CoGaAl (space group P42/mmc), +3% strain applied along the [001] axis
functional: MACE-MPA-0 (machine-learned potential)
E_strained − E_unstrained: 9.924 meV per atom
σ (uniaxial, tension positive): 6.862 GPa

C4S6 (space group P21/c), under biaxial strain of -3% in the (010) plane
functional: DD-RSH-CAM
calculated smallest valence-to-conduction band gap at the same k-point: 3.263 eV

rock-salt YN (space group Fm-3m), under biaxial strain of -1.5% in the (111) plane
functional: HSE06
lattice parameter a: 4.844 angstrom
density: 6.015 g/cm3
⟨d_NN⟩: 2.422 angstrom
shortest Y–neighbor distance in the first coordination shell: 2.422 angstrom
longest Y–X distance (X = first-shell neighbor): 2.422 angstrom
out-of-plane strain normal to (111): 0.695 %
expt.: unstrained YN (Fm-3m): density 5.89 g/cm³ (X-ray density); unstrained YN (NaCl type, Fm-3m): a = 4.877 Å (296 K)

ZrGeO4 (space group I41/a), -1% biaxial strain in the (001) plane
functional: PBEsol
V/N: 10.3 Å³/atom
expt.: unstrained ZrGeO4 (I41/a): volume 10.41 Å³/atom (diffraction)

ordered Cd0.8Hg0.2O (space group C2/m), under biaxial strain of +2.4% in the (001) plane
functional: PBEsol
V/N: 13.6 Å³/atom

C22H18N4O6S2 (space group P21/c), +1% strain applied along the [100] axis
functional: rVV10
remark: doubtful
conduction-band effective mass: 5.43 m₀

ordered Cd0.75Mg0.25Se0.625Te0.375 (space group P3m1)
functional: HSE06
remark: doubtful: it includes the strain energy of another functional's geometry
enthalpy of formation: -0.82 eV/atom

CrGaF6 (space group P-3)
functional: vdW-DF2
remark: doubtful: it includes the strain energy of another functional's geometry
energy difference ΔE with respect to the R-3 ordered configuration: -1.160 meV per atom

ScAl3S4F4 (space group P3m1), in the Al3GaS4F4 lattice
functional: r2SCAN+D3(BJ)
bulk modulus: 40 GPa

Mg3Cu2In2 (space group R-3m)
functional: BEEF-vdW
calculated energy gap: 0.00 eV

Ag2FeCuP2O8 (space group P-4)
functional: r2SCAN
arithmetic mean of the Voigt and Reuss shear moduli: 19.76 GPa
Young's modulus (Voigt–Reuss–Hill average): 53.48 GPa
stiffness matrix element C11: 160.4 GPa
stiffness matrix element C12: 98.18 GPa
stiffness matrix element C13: 59.98 GPa
stiffness matrix element C33: 40.47 GPa

As2SSe2 (space group C2/m), at p = 0.5 GPa
functional: r2SCAN+D3(BJ)
calculated energy gap: 0.79 eV
expt.: As2SSe2 (amorphous) at ambient pressure: optical gap 1.94 eV

C3Cl3N3 (space group C2/c)
functional: rVV10
remark: doubtful
hole effective mass m_h* harmonically averaged over directions: 1.619 m₀

CsH3Cd2S2O10 (space group C2/m)
functional: r2SCAN
V/N: 13.0 Å³/atom

Ca2ZnO3 (space group P-3m1)
functional: SevenNet-0+D3(BJ) (machine-learned potential)
bulk modulus: 126 GPa

CoPtAs (space group F-43m)
functional: PBEsol
lowest zone-centre optic mode frequency (negative when imaginary): 184.8 cm^-1